DFT results

Sc<sub>2</sub>PdGa<sub>2</sub> [P4/mbm] was studied in hybrid DFT (HSE06), where its mean atomic volume equals 18 Å^3/atom. Within DFT-PBEsol, scheelite-type LaAsO<sub>4</sub> is found to have a mean atomic volume of 13 Å^3/atom. Ag<sub>2</sub>CuIn<sub>2</sub> [I4mm] was studied in DFT-PBEsol, where its mean atomic volume equals 18 Å^3/atom. Within GAM, Hg3Zn2Te5 [R3m] is found to have a mean atomic volume of 36 Å^3/atom. Experiment gives C4H8CuN2O4 (P21/c) at ambient pressure a volume of 8.43 Å³/atom (298 K, diffraction). C<sub>4</sub>H<sub>8</sub>CuN<sub>2</sub>O<sub>4</sub> [P2<sub>1</sub>/c] (at 2 GPa) was studied in HSE06+D3, where its mean atomic volume equals 8 Å^3/atom. FeMnCo<sub>2</sub>Pt<sub>8</sub> [P-31m] was studied in r2SCAN+rVV10, where its mean atomic volume equals 14 Å^3/atom. Experiment gives Ba4Ta2O9 (P63/m) at ambient pressure a volume of 17.83 Å³/atom (diffraction). 6H-Ba<sub>4</sub>Ta<sub>2</sub>O<sub>9</sub> [P6<sub>3</sub>/m] (at 8 GPa) was studied in MACE-MPA-0+D3(BJ) (machine-learned potential), where its mean atomic volume equals 17 Å^3/atom. CoNiInSb [Pmma] was studied in DFT (LDA) (remark: doubtful), where its mean atomic volume equals 16 Å^3/atom. YGaO<sub>3</sub> [Pm-3m] was studied in rSCAN, where its mean atomic volume equals 11 Å^3/atom. NbCu<sub>8</sub> [I4/mmm] was studied in DFT (r2SCAN), where its mean atomic volume equals 12 Å^3/atom. Within SG4, Cu<sub>2</sub>Al<sub>2</sub>SeTe<sub>3</sub> [C2] is found to have a mean atomic volume of 25 Å^3/atom. Within DFT (r2SCAN), CsOsF<sub>6</sub> [R-3m] is found to have a mean atomic volume of 18 Å^3/atom. Within PET-MAD-S 1.6+D3(BJ) (machine-learned potential), TeAs2 [P-3m1] (at 1 GPa) is found to have a mean atomic volume of 25 Å^3/atom. Mo<sub>2</sub>In<sub>2</sub>C [P6<sub>3</sub>/mmc] was studied in DFT-PBEsol, where its mean atomic volume equals 16 Å^3/atom. Within DFT-PBEsol, BaSrCuAsO [Cm] is found to have a mean atomic volume of 22 Å^3/atom. GaAl4PAs4 [R3m] was studied in DFT-PBEsol, where its mean atomic volume equals 22 Å^3/atom.